DFT results

[HSE06@PBE] 10H-SZn, -0.8% (10-10) biaxial strain: calculated direct band gap = 3.442 eV [experimental value: unstrained SZn (sphalerite, F-43m): band gap 3.6 eV (at Γ)]
[PBEsol] AsGa2P (Cm), uniaxial [001] strain of +2%: mean atomic volume = 21.6 Å³/atom
[PBE] defect chalcopyrite In2Se4Zn, +1% (001) biaxial strain: lowest zone-centre optic mode frequency (negative when imaginary) = 65.62 1/cm
[PBEsol] AlAsGaSb (P3m1), -2% (0001) biaxial strain (remark: without LO-TO splitting): ω_max(Γ) = 342 1/cm
[r2SCAN] InGaN2 (P3m1), +1.5% uniaxial strain along [1-100]: lowest zone-centre optic mode frequency (negative when imaginary) = 107.3 1/cm
[SevenNet-0+D3(BJ) (machine-learned potential)] AsAuBiBr (R3m): heat of formation = -0.03 eV/atom
[PBEsol] wurtzite AlSb (P63mc), +1% biaxial strain in the (10-10) plane: mean atomic volume = 29.5 Å³/atom [experimental value: unstrained AlSb (F-43m): volume 28.86 Å³/atom (diffraction)]
[PBEsol] body-centered cubic Nb: bulk modulus B = 180 GPa [experimental value: bulk modulus 169 GPa (bcc)]